Calculated properties

formula  space group  case  theory  remark  calculated energy gap [eV]  experiment
Zn₃Hg₂MgTe₆  No. 156  -  DFT (LDA)  -  0.32  -
NiAs-type NbS  P63/mmc  +3% biaxial strain in the (10-10) plane  DFT-HSE06  -  0.00  -
Co2HfSi2  I4/mmm  -1.5% biaxial strain in the (100) plane  DFT (LDA)  -  0.00  -
Al₄AsS₃  No. 139  -  HSEsol  -  0.00  -
Ag₄Ta₃Sc  No. 107  -  DFT-HSE06  -  0.00  -
Hf2CN  Pmmn  -  DFT-HSE06  -  0.00  -
NiAs-type AlP  P63/mmc  -  SCAN  -  0.00  AlP (F-43m): band gap = 2.4 eV (300 K)
AlAsO₄  No. 109  -  DFT-HSE06  -  2.84  -
PNO  No. 145  -  r2SCAN0  -  8.42  -
NbTi₂CN₂  No. 44  -  DFT-PBEsol  -  0.00  -
MgCaRb₂As₂  No. 115  -  LAK  -  1.73  -
L12 MnNi3  Pm-3m  +0.8% biaxial strain in the (001) plane  DFT-r2SCAN  -  0.00  unstrained MnNi3 (ordered fcc, Pm-3m): band gap = 0 eV (metallic, no gap)
Al₂InP₂Sb  No. 8  +1.2% uniaxial deformation along [100]  SOGGA11-X  -  3.36  -
rhombohedral Bi  No. 166  +3% uniaxial deformation along [11̄00]  DFT-PBEsol  doubtful: it relaxed to a cell whose proportions differ from the given one's by over 8%  0.00  unstrained Bi (R-3m): smallest direct gap = 0.01 eV (semimetal, gap at L point, approximate)
HfPbO₃  No. 161  -  DFT-r2SCAN  -  3.49  HfPbO3 (perovskite, Pbam): band gap = 3.4 eV (optical measurement)
HfMoZrCN2  Cmcm  -  HLE17  -  0.00  -